DFT results

1. (100) Ag2NiSn surface (P4/nmm), t_film = 6.2 Å: DFT-PBEsol electronic density of states near the Fermi level (within about 0.2 eV) 0.526 states/eV per atom
2. Mn3Ti2NbP6 (P-31m): BLYP (remark: doubtful: it includes the strain energy of another functional's geometry) energy relative to the composition-weighted average of MnTiP2 and MnNbP2 in their P-3m1 forms 1.281 meV atom⁻¹
3. (11-20) MgZnSSe surface (P3m1), t_film = 16.1 Å: DFT (LDA) E_vac − E_VBM 6.17 eV
4. ScNbSiGe (Pmc21), (010) surface, 15.5 Å film: DFT-PBEsol electron work function 4.15 eV
5. Ag2Al3 (P-3m1): DFT-PBE unit-cell parameter a 4.397 angstrom, length of lattice vector c 5.441 angstrom, ρ_calc 5.409 g/cc, mean NN distance 2.610 angstrom, mean interatomic distance between silver and its 11 nearest neighbouring atoms 2.836 angstrom
6. 2H-SiC (P6_3mc): DFT-HSE06 calculated bandgap energy 3.16 eV; vs observed: band gap = 3.3 eV (2H)
7. (101) Co2B surface (I4/mcm), t_film = 6.4 Å: DFT (LDA) total magnetic moment per atom 0.63 μ_B/atom
8. NbSiC2 (P3m1), Ta substituting for Nb (site 2 of 2), 1 in every 8 substituted: DFT-r2SCAN unit-cell parameter a 3.211 angstrom, length of lattice vector c 10.97 angstrom, average of the 4 shortest interatomic distances from the doping site 2.059 angstrom, per-atom volume change ΔV/V0 -0.030 %
9. ZnCd5O6 (P31m): PBEsol+D3(BJ) (remark: doubtful: it includes the strain energy of another functional's geometry) ΔHf -1.06 eV per atom
10. Hf3ZrN4 (Pm-3m), neutral N-site vacancy (next to 4 Hf and 2 Zr), 32-atom supercell: DFT-PBEsol electronic density of states near the Fermi level (within about 0.4 eV) 0.328 states/eV per atom
11. (10-10) AuCdSn2 surface (P-3m1), t_film = 15.6 Å: DFT-PBE (remark: doubtful: it includes the strain energy of another functional's geometry) surface formation energy 0.55 J/m2
12. InAl2GaAsPSb2 (Cm): DFT-PBEsol mean interatomic distance between gallium and its 4 nearest neighbouring atoms 2.540 angstrom, mean interatomic distance between aluminum and its 4 nearest neighbouring atoms 2.571 angstrom
13. rhombohedral BN, nanosheet, number of layers: 3: DFT-HSE06 (remark: doubtful) electron affinity 0.87 eV; vs observed: BN (cubic, F-43m): electron affinity = -0.3 eV
14. WMoS4 (P-6m2), with +2% equibiaxial strain applied parallel to (0001): DFT-r2SCAN calculated max. energy gap near EF 0.618 eV, calculated energy gap between occupied and unoccupied states 0.618 eV; vs observed: unstrained WMoS4 (alloy, P63/mmc): band gap = 1.4 eV (photoluminescence at ambient conditions)
15. (001) ZnSnO3 surface (C2/m), t_film = 17.7 Å: PBE+D3(BJ) electron affinity 6.12 eV
16. (010) Lu2InAl2As surface (Amm2), t_film = 4.2 Å: DFT-PBE electron work function 3.72 eV